{"formula": "InCrNbO7", "sg": "P-1", "xc": "r2SCAN+rVV10", "incompressibility [GPa]": 41}
{"formula": "Cd3AsCl3", "sg": "Pm, monoclinic", "xc": "r2SCAN+rVV10", "atomic volume [A^3/atom]": 29.2, "lab value": "Cd3AsCl3 (Pnma): volume 26.93 Å³/atom (diffraction)"}